First-principles data

Calculations on hexagonal Ta<sub>2</sub>WN<sub>3</sub> (No. 189) with r2SCAN yield a bulk modulus B of 335 GPa.

With HSE06, we obtain for ZnBe3Se4 (P-43m) a net magnetic moment μ of 0.00 μB/atom.

With r2SCAN, we obtain for monoclinic Pt<sub>2</sub>GeSi (No. 14) a bulk modulus B of 169 GPa.

Calculations on CsSbS6 (Pmn21) with r2SCAN+rVV10 yield an E<sub>form</sub> of -0.39 eV/atom.

Calculations on tetragonal ZnBeTe<sub>2</sub> (No. 115) with G0W0 from r2SCAN (with r2SCAN's spin-orbit coupling added) yield a smallest direct bandgap in single-shot GW (G₀W₀) with spin–orbit effects of 2.98 eV and a lowest direct bandgap relative to the fundamental bandgap (one-shot GW with spin-orbit interaction) of 0.26 eV.

Calculations on the (111) surface of NiIrGa2 (Fm-3m) (no spin) with r2SCAN+rVV10 yield an E<sub>surf</sub> of 1.33 J/m2.

With HSE06, we obtain for orthorhombic Ca<sub>8</sub>As<sub>2</sub>S<sub>5</sub> (No. 36) a calculated direct band gap of 1.54 eV and a bandgap calculated with spin–orbit coupling (SOC) of 1.51 eV.

As measured, Ba3V2O8 (R-3m) has a volume of 15.79 Å³/atom (diffraction). With r2SCAN, we obtain for rhombohedral Ba<sub>3</sub>V<sub>2</sub>O<sub>8</sub> (No. 166) a mean atomic volume of 15.9 Å³/atom.

Calculations on rhombohedral Lu<sub>2</sub>YO<sub>3</sub>(OH)Se (No. 166) with optB86b-vdW yield a mean atomic volume of 14.2 Å³/atom.

Calculations on orthorhombic RaGe<sub>4</sub>O<sub>9</sub> (No. 33) with r2SCAN yield a net magnetic moment μ of 0.00 μB/atom.

With derived from HSE06, and from the study of doping limits (r2SCAN+rVV10, against HSE06's band edges), we obtain for monoclinic Li<sub>8</sub>Ge<sub>2</sub>TeSe<sub>7</sub> (No. 11) a width of the Fermi-level window between the doping limits of 0.79 eV.

With r2SCAN+rVV10, we obtain for Hg4Te3Se (Pmn21) an E<sub>form</sub> of -0.17 eV/atom.

Calculations on trigonal Zr<sub>4</sub>Hg<sub>4</sub>C<sub>3</sub> (No. 164) with r2SCAN yield a ΔE vs. competing phases of 13 meV per atom and a total DOS at the Fermi energy of 0.33 per eV per atom.

With r2SCAN, we obtain for La2ZrV2N6 (Ccce) a mean atomic volume of 12.8 Å³/atom.

Calculations on the (101) facet of orthorhombic MgCoGa<sub>4</sub> (No. 51) (without spin polarization) with r2SCAN+rVV10 yield an E<sub>surf</sub> of 1.29 J/m2.

With r2SCAN, we obtain for rhombohedral Ba<sub>4</sub>CuZn<sub>3</sub>Si<sub>19</sub> (No. 161) a modulus of rigidity of 38 GPa and an elastic modulus (E) of 98 GPa.

Calculations on monoclinic MgAl<sub>6</sub>Si<sub>4</sub>C<sub>9</sub> (No. 15) with HSEsol yield a net magnetic moment μ of 0.00 μB/atom.

Calculations on hexagonal Al<sub>4</sub>W<sub>3</sub>N<sub>8</sub> (No. 194) with HSE06 yield a calculated E<sub>gap</sub> of 0.06 eV.

Calculations on an O vacancy (V<sub>O</sub>) in rhombohedral BaAl<sub>2</sub>O(BO<sub>3</sub>)<sub>2</sub> (No. 155) with r2SCAN, against HSE06's band edges yield an oxygen vacancy donor level below the conduction band minimum of 3.86 eV and a depth of the deepest CTL from the closest band edge of 2.52 eV.

With r2SCAN, we obtain for hexagonal Fe<sub>4</sub>GeTe (No. 189) an E<sub>form</sub> of 0.06 eV/atom.

Calculations on tetragonal BiAsO<sub>4</sub> (No. 88) with HSE06 yield a calculated direct band gap of 4.55 eV and a bandgap calculated with spin–orbit coupling (SOC) of 3.84 eV.

Calculations on triclinic ZnInGa<sub>2</sub>AsS<sub>4</sub> (No. 1) with r2SCAN+rVV10 yield a mean atomic volume of 22.5 Å³/atom.

Calculations on triclinic Mn<sub>8</sub>WSi<sub>15</sub>O<sub>40</sub> (No. 2) with r2SCAN+U yield a modulus of rigidity of 82 GPa and an elastic modulus (E) of 208 GPa.

Calculations on monoclinic Sr<sub>2</sub>CaZnGaAsO<sub>4</sub> (No. 11) with r2SCAN yield an E<sub>form</sub> of -2.26 eV/atom.